{"compound": "SiTeS", "space_group": "Pbcm, no. 57", "method": "HSE06 hybrid DFT", "calculated energy band gap [eV]": 1.96}
{"compound": "Ba3Sr3Sb2N2", "space_group": "P63/mmc", "method": "HSE06 hybrid DFT", "calculated energy band gap [eV]": 1.34}
{"compound": "ordered In0.75Ga0.25P", "space_group": "I-42m, no. 121", "lab value": "In0.75Ga0.25P (P63mc): band gap = 1.6 eV (nanostructure, 10 K, photoluminescence assigned to band-to-band emission)", "method": "r2SCAN+rVV10", "calculated energy band gap [eV]": 1.27}
{"compound": "GaSiO3", "space_group": "P-31m, no. 162", "method": "DD-RSH-CAM with spin-orbit coupling", "calculated energy band gap [eV]": 6.92}
{"compound": "Gd3GaO", "space_group": "Pnma", "method": "HSE06 hybrid DFT", "calculated energy band gap [eV]": 0.00}
{"compound": "Zn2SiTe4", "space_group": "I-4, no. 82", "method": "DD-RSH-CAM with spin-orbit coupling", "calculated energy band gap [eV]": 1.53}
{"compound": "ordered CuTe0.5Se1.5", "space_group": "Cc, no. 9", "method": "HSE06 hybrid DFT", "calculated energy band gap [eV]": 1.39}
{"compound": "MnCoB", "space_group": "Fmmm", "method": "r2SCAN meta-GGA", "calculated energy band gap [eV]": 0.00}